DFT results

Heusler VNi2Sn by WC → average DOS within approximately ±0.2 eV of the Fermi level 1.177 states/eV per atom, average Fermi velocity 1.993 10⁵ m/s, electron spin polarization in an energy window around EF 51.07 %, maximum site-projected spin moment 0.588 μ_B
tetragonal ordered Cd0.5Zn0.5Te [P-4m2], -1.5% axial strain in the [100] direction by DFT (PBEsol) → theoretical bandgap 0.8 eV
RuNbO4 [Cmmm], -1.2% biaxial strain in the (001) plane by DFT (PBE) → lattice parameter along the a axis 6.617 Å, lattice constant b 6.654 Å, c-axis length 3.097 Å, mass per unit volume 6.283 g/cm3, average distance from each atom to its closest neighbor 2.012 Å, smallest first-neighbour distance of ruthenium 2.026 Å
PtTe2, free-standing 2D crystal by DFT (PBE) → CBM depth below vacuum 4.0 eV
orthorhombic Pb2ZrSnO6 [Pmm2] by DFT (PBE) → cell volume per atom 15 Å³/atom
rhombohedral ordered Mg0.5Zn0.5O [R-3m], +0.75% biaxial strain parallel to (0001) by DFT (PBEsol) → cell volume per atom 10 Å³/atom
trigonal ordered CdS0.5Te0.5 [P3m1] by DFT (PBE) (remark: without LO-TO splitting) → highest-frequency Γ mode without LO–TO splitting 242 cm-1
diamond (C), applied [110]–[001] shear of +5.4% by DFT (PBEsol) → average distance from each atom to its closest neighbor 1.506 Å, smallest first-neighbour distance of carbon 1.506 Å, maximum first-shell bond length around carbon 1.575 Å
TiHfNbN3 [P3m1] by PET-OMat-S (machine-learned potential) → cell volume per atom 11 Å³/atom
rhombohedral PbGeCO [R3m] by SevenNet-0 (machine-learned potential) → formation energy from the elements 0.3 eV atom⁻¹
inverse spinel Cd2SnO4 [Imma] by GLLB-SC → CBM effective mass 0.24 m0 [observed: Cd2SnO4 (phase not stated): electron mass = 0.11 m_e (film, 4.7e+19 carriers per cm³, degenerate n-type, varies with carrier density)]
TlInSeTe [Ima2], +1% biaxial strain in the (010) plane by DFT (PBEsol) → harmonic mean of the directional hole effective masses 0.323 m0, strain energy 0.791 meV per atom, mean in-plane normal stress in the tension-positive convention 0.543 GPa
orthorhombic Y2Sc2InGa2N7 [Imm2], +1% biaxial strain parallel to (010) by DFT (PBEsol) → cell volume per atom 12 Å³/atom
orthorhombic RhCu [Pmma], -2.4% axial strain in the [010] direction by DFT (PBEsol) → average DOS within approximately ±0.2 eV of the Fermi level 1.352 states/eV per atom, average Fermi velocity 2.506 10⁵ m/s, electron spin polarization in an energy window around EF -5.68 %, maximum site-projected spin moment 0.548 μ_B
cubic Fe4N [Pm-3m] by DFT (PBEsol) → cell volume per atom 10 Å³/atom [observed: Fe4N (P-43m): volume = 10.89 Å³/atom (diffraction)]
Ge4AlInN2 [P-6m2] by DFT (r2SCAN) → theoretical bandgap 0.0 eV